{"compound": "Sn2HfPb3O9", "space_group": "P4/mmm", "method": "SevenNet-l3i5 (machine-learned potential)", "remark": "without LO-TO splitting", "highest phonon wavenumber at q = 0 (without LO–TO splitting) [1/cm]": 716}
{"compound": "wurtzite AlN", "space_group": "P63mc", "method": "PBEsol", "remark": "without LO-TO splitting", "highest phonon wavenumber at q = 0 (without LO–TO splitting) [1/cm]": 716, "expt.": "AlN (F-43m): highest zone-centre phonon 646 cm⁻¹ (film, infrared spectroscopic ellipsometry)"}
{"compound": "Sc2BiF9", "space_group": "Cmmm", "method": "PET-MAD-S 1.6 (machine-learned potential)", "remark": "without LO-TO splitting", "highest phonon wavenumber at q = 0 (without LO–TO splitting) [1/cm]": 596}
{"compound": "LiBr", "space_group": "Fm-3m", "system": "on the lattice of LiCl", "method": "PBEsol", "remark": "without LO-TO splitting", "highest phonon wavenumber at q = 0 (without LO–TO splitting) [1/cm]": 302, "expt.": "LiBr (NaCl structure, Fm-3m): zone-centre TO phonon 179 cm⁻¹ (film, 200 K, infrared transmission)"}
{"compound": "AlGaIn2O6", "space_group": "P-6m2", "method": "PBE", "remark": "without LO-TO splitting", "highest phonon wavenumber at q = 0 (without LO–TO splitting) [1/cm]": 693}
{"compound": "Al3Co", "space_group": "P4/mmm", "method": "PET-OMat-S (machine-learned potential)", "remark": "without LO-TO splitting", "highest phonon wavenumber at q = 0 (without LO–TO splitting) [1/cm]": 296}
{"compound": "ordered ZnSe0.5S0.5", "space_group": "P-4m2", "system": "+1% biaxial strain in the (001) plane", "method": "CHGNet 0.3.0 (machine-learned potential)", "remark": "without LO-TO splitting", "highest phonon wavenumber at q = 0 (without LO–TO splitting) [1/cm]": 236}
{"compound": "TiSrLiH6", "space_group": "F-43m", "method": "PET-OMat-S+D3(BJ) (machine-learned potential)", "remark": "without LO-TO splitting", "highest phonon wavenumber at q = 0 (without LO–TO splitting) [1/cm]": 1565}
{"compound": "Ga4PAs2Sb", "space_group": "Pm", "system": "on the lattice of In4PAs2Sb", "method": "PBE", "remark": "without LO-TO splitting", "highest phonon wavenumber at q = 0 (without LO–TO splitting) [1/cm]": 242}
{"compound": "Li6O2ClBr", "space_group": "P4/mmm", "system": "+2.4% uniaxial strain along [001]", "method": "PBE", "remark": "without LO-TO splitting", "highest phonon wavenumber at q = 0 (without LO–TO splitting) [1/cm]": 534}
{"compound": "willemite-II Si3N4", "space_group": "I-43d", "method": "PBEsol", "remark": "without LO-TO splitting", "highest phonon wavenumber at q = 0 (without LO–TO splitting) [1/cm]": 923, "expt.": "Si3N4 (P63/m): highest zone-centre phonon 1047 cm⁻¹ (Raman)"}
{"compound": "VAlO4", "space_group": "Cmmm", "method": "MACE-MPA-0+D3(BJ) (machine-learned potential)", "remark": "without LO-TO splitting", "highest phonon wavenumber at q = 0 (without LO–TO splitting) [1/cm]": 768}
{"compound": "delafossite YCuO2", "space_group": "R-3m", "method": "PBEsol", "remark": "without LO-TO splitting", "highest phonon wavenumber at q = 0 (without LO–TO splitting) [1/cm]": 674}
{"compound": "Sn2SrPbO6", "space_group": "P4mm", "method": "PBE", "remark": "doubtful; without LO-TO splitting", "highest phonon wavenumber at q = 0 (without LO–TO splitting) [1/cm]": 686}
{"compound": "PbTiBa2O6", "space_group": "Fm-3m", "method": "MACE-MPA-0+D3(BJ) (machine-learned potential)", "remark": "without LO-TO splitting", "highest phonon wavenumber at q = 0 (without LO–TO splitting) [1/cm]": 713}
{"compound": "Ni3Co2Si10", "space_group": "Immm", "method": "PET-OMat-S (machine-learned potential)", "remark": "without LO-TO splitting", "highest phonon wavenumber at q = 0 (without LO–TO splitting) [1/cm]": 393}
{"compound": "Mn2HfSnO6", "space_group": "R3", "method": "MACE-MPA-0 (machine-learned potential)", "remark": "without LO-TO splitting", "highest phonon wavenumber at q = 0 (without LO–TO splitting) [1/cm]": 682}
{"compound": "Sc2BiN3", "space_group": "Immm", "method": "PBE", "remark": "without LO-TO splitting", "highest phonon wavenumber at q = 0 (without LO–TO splitting) [1/cm]": 490}
{"compound": "In2GaAlS6", "space_group": "P-6m2", "method": "PBE", "remark": "without LO-TO splitting", "highest phonon wavenumber at q = 0 (without LO–TO splitting) [1/cm]": 418}
{"compound": "LaGd3O6", "space_group": "Pm", "method": "MACE-MPA-0 (machine-learned potential)", "remark": "without LO-TO splitting", "highest phonon wavenumber at q = 0 (without LO–TO splitting) [1/cm]": 535}
{"compound": "Zn3SSeTe", "space_group": "Imm2", "method": "PBEsol", "remark": "without LO-TO splitting", "highest phonon wavenumber at q = 0 (without LO–TO splitting) [1/cm]": 279}
{"compound": "ScCl3", "space_group": "R-3", "system": "+4.5% biaxial strain in the (0001) plane", "method": "PET-OMat-S+D3(BJ) (machine-learned potential)", "remark": "without LO-TO splitting", "highest phonon wavenumber at q = 0 (without LO–TO splitting) [1/cm]": 325}
{"compound": "Sc2CoIrO6", "space_group": "C2/m", "method": "SevenNet-l3i5 (machine-learned potential)", "remark": "doubtful: it relaxed to a cell whose proportions differ from the given one's by over 8%; without LO-TO splitting", "highest phonon wavenumber at q = 0 (without LO–TO splitting) [1/cm]": 602}
{"compound": "Pd3Au", "space_group": "Pm-3m", "system": "on the lattice of AuCu3", "method": "MACE-MPA-0 (machine-learned potential)", "remark": "without LO-TO splitting", "highest phonon wavenumber at q = 0 (without LO–TO splitting) [1/cm]": 278}
{"compound": "zincblende InAs", "space_group": "F-43m", "system": "-1.6% biaxial strain in the (001) plane", "method": "GFN1-xTB (tight binding)", "remark": "without LO-TO splitting", "highest phonon wavenumber at q = 0 (without LO–TO splitting) [1/cm]": 234, "expt.": "unstrained InAs (zinc blende, F-43m): highest zone-centre phonon 217.3 cm⁻¹ (300 K, Raman)"}
{"compound": "PaYO4", "space_group": "I41/amd", "method": "r2SCAN", "remark": "without LO-TO splitting", "highest phonon wavenumber at q = 0 (without LO–TO splitting) [1/cm]": 664}
{"compound": "PbSi5N8", "space_group": "Pm", "method": "PET-OMAD-S (machine-learned potential)", "remark": "without LO-TO splitting", "highest phonon wavenumber at q = 0 (without LO–TO splitting) [1/cm]": 989}
{"compound": "Ga2Na", "space_group": "I4/mmm", "method": "MACE-MPA-0 (machine-learned potential)", "remark": "doubtful: it relaxed to a cell whose proportions differ from the given one's by over 8%; without LO-TO splitting", "highest phonon wavenumber at q = 0 (without LO–TO splitting) [1/cm]": 158}
{"compound": "PbAs2Se2Te2", "space_group": "R-3m", "method": "r2SCAN+rVV10", "remark": "without LO-TO splitting", "highest phonon wavenumber at q = 0 (without LO–TO splitting) [1/cm]": 214}
{"compound": "ZrSi5N8", "space_group": "Pm", "method": "PET-MAD-S 1.6 (machine-learned potential)", "remark": "without LO-TO splitting", "highest phonon wavenumber at q = 0 (without LO–TO splitting) [1/cm]": 1129}
{"compound": "TaTe4", "space_group": "P4/mcc", "method": "PBE", "remark": "without LO-TO splitting", "highest phonon wavenumber at q = 0 (without LO–TO splitting) [1/cm]": 176}
{"compound": "TiN", "space_group": "Fm-3m", "system": "on the lattice of HfN", "method": "PBEsol", "remark": "without LO-TO splitting", "highest phonon wavenumber at q = 0 (without LO–TO splitting) [1/cm]": 319}